{"formula": "BaCaIr2Ge6", "sg": "Amm2, orthorhombic", "xc": "r²SCAN", "ΔE_f [eV atom⁻¹]": -0.54}
{"formula": "In2NiCu", "sg": "P4/mmm, tetragonal", "case": "on the lattice of Mg2NiCu", "xc": "r²SCAN", "mean nearest-neighbour distance [angstrom]": 2.643, "mean In-site bond distance (CN = 14) [angstrom]": 2.833}
{"formula": "Rb2Po", "sg": "I4/mmm, tetragonal", "xc": "HSE", "calculated E_gap [eV]": 2.15}
{"formula": "AlGa3S6", "sg": "P1, triclinic", "xc": "HSE", "a [angstrom]": 6.503, "lattice constant b [angstrom]": 6.534, "c-axis lattice parameter [angstrom]": 7.059, "mass per unit volume [g cm⁻³]": 3.197, "mean nearest-neighbour distance [angstrom]": 2.239}
{"formula": "SnCGe2", "sg": "P-4m2, tetragonal", "xc": "LDA", "average electron speed at the Fermi level [10⁵ m/s]": 5.788}
{"formula": "Ag4Hg2Si2Te5Se3", "sg": "P1, triclinic", "xc": "LDA", "remark": "doubtful: it includes the strain energy of another functional's geometry", "mixing energy relative to Ag2HgSiTe4 and Ag2HgSiSe4 in the Pmn21 structure [meV atom⁻¹]": 9.141}
{"formula": "α-PbO2-type GeO2", "sg": "Pbcn", "case": "-1.5% biaxial strain in the (001) plane", "xc": "r²SCAN", "a [angstrom]": 4.246, "lattice constant b [angstrom]": 5.246, "c-axis lattice parameter [angstrom]": 4.821, "mass per unit volume [g cm⁻³]": 6.472, "mean nearest-neighbour distance [angstrom]": 1.851, "shortest bond length from O to its first coordination sphere [angstrom]": 1.851, "observed": "unstrained GeO2 (phase not stated): density = 4.228 g/cm³ (given as specific gravity)"}
{"formula": "Ba10InGa", "sg": "I4/mmm", "xc": "HSE", "ΔE_f [eV atom⁻¹]": -0.12}
{"formula": "InAlO3", "sg": "R3m, rhombohedral", "case": "-1.2% biaxial strain in the (11-20) plane", "xc": "LAK", "volume [Å^3/atom]": 11.0}
{"formula": "trigonal BaSi2", "sg": "P-3m1", "case": "+2.4% uniaxial strain along [0001]", "xc": "HSE", "volume [Å^3/atom]": 25.8, "observed": "unstrained BaSi2 (P-3m1): volume = 25.20 Å³/atom (diffraction)"}
{"formula": "HfRhAu2", "sg": "P4/mmm, tetragonal", "xc": "optB88-vdW", "DOS within ~0.2 eV of E_F [states/eV per atom]": 0.888, "average electron speed at the Fermi level [10⁵ m/s]": 2.585}
{"formula": "silicon(IV) oxide", "sg": "Ibam, orthorhombic", "xc": "r2SCAN+D4", "calculated lowest direct band-gap energy E_dir [eV]": 6.633, "observed": "SiO2 (P42/mnm): optical gap = 8.75 eV (single crystal, 290 K, optical absorption threshold)"}
{"formula": "Al3Zn5P4", "sg": "Cm", "xc": "HSE", "DOS within ~0.4 eV of E_F [states/eV per atom]": 0.305}
{"formula": "Cu2GeS2Te", "sg": "Imm2, orthorhombic", "case": "at 12 GPa", "xc": "PET-OMat-S (machine-learned potential)", "volume [Å^3/atom]": 18.6}
{"formula": "Y2H2SeS3", "sg": "Pm, monoclinic", "case": "-0.75% uniaxial strain along [010]", "xc": "r2SCAN+D3(BJ)", "a [angstrom]": 5.510, "lattice constant b [angstrom]": 4.022, "c-axis lattice parameter [angstrom]": 7.883, "mass per unit volume [g cm⁻³]": 3.374, "mean nearest-neighbour distance [angstrom]": 2.049, "shortest bond length from Se to its first coordination sphere [angstrom]": 2.755}
{"formula": "Zn2SeTe", "sg": "P-4m2, tetragonal", "xc": "PBEsol+D3", "ΔE_f [eV atom⁻¹]": -0.48}
{"formula": "SrIn2O4", "sg": "Pnma", "case": "-1.2% uniaxial strain along [001]", "xc": "GGA-PBEsol", "volume [Å^3/atom]": 13.1, "observed": "unstrained SrIn2O4 (Pnma): volume = 13.10 Å³/atom (diffraction)"}
{"formula": "CaMgIn", "sg": "P4/nmm, tetragonal", "case": "at 2 GPa", "xc": "r²SCAN", "volume [Å^3/atom]": 26.6}
{"formula": "MnAu2Ga", "sg": "Fm-3m, cubic", "case": "+1.2% uniaxial strain along [110]", "xc": "r²SCAN", "mass per unit volume [g cm⁻³]": 13.09, "mean nearest-neighbour distance [angstrom]": 2.768, "shortest bond length from Au to its first coordination sphere [angstrom]": 2.767, "distance from gold to the furthest atom in its first coordination sphere [angstrom]": 2.783, "average Poisson strain [%]": -0.505}
{"formula": "Mn3Co4Ge2", "sg": "P-3m1, trigonal", "xc": "PET-OMat-S (machine-learned potential)", "lowest zone-center optical phonon frequency (negative if imaginary) [1/cm]": 115.5}
{"formula": "WMo2", "sg": "P-1", "case": "+3% biaxial strain in the (010) plane, other dimensions held", "xc": "r²SCAN", "remark": "without LO-TO splitting", "highest-frequency Γ mode without LO–TO splitting [1/cm]": 236}
{"formula": "In2AlGaSe4", "sg": "P1", "xc": "r²SCAN", "average high-frequency dielectric constant": 8.450, "n_∞ (orientational average)": 2.907}
{"formula": "MgIr2Sn2", "sg": "P-3m1, trigonal", "xc": "SOGGA11", "ρλ along the c-axis [10⁻¹⁶ Ω m²]": 19.56}
{"formula": "Cr2Mn3Al", "sg": "P4/mmm, tetragonal", "case": "+3% biaxial strain in the (001) plane", "xc": "MACE-MPA-0 (machine-learned potential)", "remark": "without LO-TO splitting", "highest-frequency Γ mode without LO–TO splitting [1/cm]": 263}
{"formula": "CaMgAgAuGa", "sg": "C2221", "xc": "WC", "volume [Å^3/atom]": 21.0}
{"formula": "In2AlGaB2P6", "sg": "P1, triclinic", "xc": "GGA-PBEsol", "CBM effective mass [m_e]": 0.34}
{"formula": "Cd3ZnSe3Te", "sg": "Cm, monoclinic", "case": "at 4.5 GPa", "xc": "r2SCAN0", "calculated E_gap [eV]": 2.45}
{"formula": "ZrTaSnSe6", "sg": "P3m1", "xc": "SCAN+rVV10", "volume [Å^3/atom]": 24.7}
{"formula": "Cu2GaAlO4", "sg": "P-3m1, trigonal", "case": "at 4 GPa", "xc": "GGA-PBEsol", "lowest zone-center optical phonon frequency (negative if imaginary) [1/cm]": 58.13, "isotropic average of the lattice thermal conductivity tensor at 300 K [W/(m K)]": 41.68, "lattice contribution to the thermal conductivity normal to the c axis at 300 K [W/(m K)]": 36.20, "c-axis phonon thermal conductivity κ_ph at T = 300 K [W/(m K)]": 52.65, "κ_l,avg (300 K, no isotope scattering) [W/(m K)]": 42.38}
{"formula": "KMgZnBO3Br2", "sg": "R3, rhombohedral", "xc": "r²SCAN", "lowest zone-center optical phonon frequency (negative if imaginary) [1/cm]": 34.71}
{"formula": "Ta2ZnAl", "sg": "Amm2, orthorhombic", "case": "+3% biaxial strain in the (001) plane, other dimensions held", "xc": "r²SCAN", "DOS within ~0.2 eV of E_F [states/eV per atom]": 0.447, "average electron speed at the Fermi level [10⁵ m/s]": 4.160, "energy difference ΔE with respect to the unstrained lattice [meV atom⁻¹]": 36.34, "direction-averaged in-plane stress σ_ip (positive for tension) [GPa]": 11.18}
{"formula": "AlGa3N4", "sg": "Cm, monoclinic", "xc": "r²SCAN", "G_Hill [GPa]": 115.5, "modulus of elasticity (Hill average) [GPa]": 290.9, "maximum phonon frequency at Γ (simulation cell) [1/cm]": 713.0, "mixing energy relative to AlN and GaN in the P63mc structure [meV atom⁻¹]": 4.721, "Poisson's ratio (Voigt–Reuss–Hill average)": 0.259, "empirical Vickers hardness estimate [GPa]": 17.45}